Simulation summary

When Rb2AuF5 (P4/mmm, tetragonal) (on the lattice of Rb2CuF5) is calculated with SevenNet-l3i5 (machine-learned potential) (remark: without LO-TO splitting), the highest zone-center phonon frequency is 555 cm-1.
We ran PBEsol on Nb2TiSiC4 (P3m1) (+0.8% uniaxial strain along [11-20]) (remark: without LO-TO splitting) and found that its highest zone-center phonon frequency is 701 cm-1.
We ran PBEsol on NbAgCo3Ni (R3m, rhombohedral) (+0.75% biaxial strain in the (0001) plane) (remark: without LO-TO splitting) and found that its highest zone-center phonon frequency is 388 cm-1.
We ran r2SCAN on Ba2WO5 (Pnma, orthorhombic) (remark: without LO-TO splitting) and found that its highest zone-center phonon frequency is 842 cm-1.
When YNiHgGe2 (I-4m2, tetragonal) (+2.25% biaxial strain in the (001) plane, other dimensions held) is calculated with r2SCAN (remark: without LO-TO splitting), the highest zone-center phonon frequency is 254 cm-1.
We ran rev-vdW-DF2 on 2H-TaS2 (P63/mmc) (remark: without LO-TO splitting) and found that its highest zone-center phonon frequency is 394 cm-1. Experimentally, TaS2 (P63/mmc) has a highest zone-centre phonon of 404 cm⁻¹ (2H, single crystal, 300 K, Raman spectroscopy).
When MgAl2HfO6 (R3, rhombohedral) (on the lattice of MgGa2HfO6) is calculated with PBEsol (remark: without LO-TO splitting), the highest zone-center phonon frequency is 636 cm-1.
When CO2 (P42/mnm, tetragonal) (at 4 GPa) is calculated with HSE06+D3 (remark: without LO-TO splitting), the highest zone-center phonon frequency is 2442 cm-1. Experiment gives CO2 (alpha-CO2 (cubic), Pa-3) a highest zone-centre phonon of 2344 cm⁻¹ (film, 65 K, infrared transmission spectroscopy).
When Pd2CuSn4 (R-3m, rhombohedral) (-0.8% biaxial strain in the (10-10) plane) is calculated with PBEsol (remark: without LO-TO splitting), the highest zone-center phonon frequency is 230 cm-1.
When AgScMnCl6 (P312, trigonal) is calculated with MACE-MPA-0 (machine-learned potential) (remark: without LO-TO splitting), the highest zone-center phonon frequency is 256 cm-1.
We ran HSE03 on YGe3 (Cmcm, orthorhombic) (+2% uniaxial strain along [010]) (remark: without LO-TO splitting) and found that its highest zone-center phonon frequency is 247 cm-1.
When BaBi2O4 (C2/m, monoclinic) (at 6 GPa) is calculated with MACE-MPA-0+D3(BJ) (machine-learned potential) (remark: without LO-TO splitting), the highest zone-center phonon frequency is 649 cm-1.
We ran HSE12s on IrNiSn4 (R-3m, rhombohedral) (remark: without LO-TO splitting) and found that its highest zone-center phonon frequency is 182 cm-1.
When InAl2P2As (I-4m2, tetragonal) is calculated with LDA (remark: without LO-TO splitting), the highest zone-center phonon frequency is 428 cm-1.
When Bi2GeO5 (Cmc21, orthorhombic) (+1.5% biaxial strain in the (100) plane) is calculated with PBEsol (remark: without LO-TO splitting), the highest zone-center phonon frequency is 801 cm-1.
When ZnAsS3 (C2/m) (+1.5% biaxial strain in the (001) plane, other dimensions held) is calculated with PET-MAD-S 1.6+D3(BJ) (machine-learned potential) (remark: without LO-TO splitting), the highest zone-center phonon frequency is 414 cm-1.
We ran GAM on Cs2Zn2AsSb (P-6m2, hexagonal) (remark: without LO-TO splitting) and found that its highest zone-center phonon frequency is 176 cm-1.
When Ir2RhAl3 (Cmmm, orthorhombic) (-1% biaxial strain in the (001) plane) is calculated with r2SCAN (remark: without LO-TO splitting), the highest zone-center phonon frequency is 373 cm-1.
When Ta3NbAl4 (Pm, monoclinic) is calculated with PBEsol (remark: without LO-TO splitting), the highest zone-center phonon frequency is 348 cm-1.
We ran LDA on zinc-blende AlN (+2.4% shear strain between [001] and [110]) (remark: without LO-TO splitting) and found that its highest zone-center phonon frequency is 673 cm-1. When AlN (F-43m) is measured, the highest zone-centre phonon is 646 cm⁻¹ (film, infrared spectroscopic ellipsometry).
When Fr2MoCuI6 (Fm-3m, cubic) is calculated with PBEsol+U (remark: not the ground state; without LO-TO splitting), the highest zone-center phonon frequency is 171 cm-1.
When Ba2Au2Sn (Immm, orthorhombic) is calculated with r2SCAN (remark: without LO-TO splitting), the highest zone-center phonon frequency is 104 cm-1.
We ran BEEF-vdW on InGa3P3Sb (Pm, monoclinic) (+2.25% shear strain between [010] and [100]) (remark: without LO-TO splitting) and found that its highest zone-center phonon frequency is 327 cm-1.
We ran PBEsol on Cr2Co (Fd-3m) (-1% biaxial strain in the (111) plane) (remark: without LO-TO splitting) and found that its highest zone-center phonon frequency is 361 cm-1.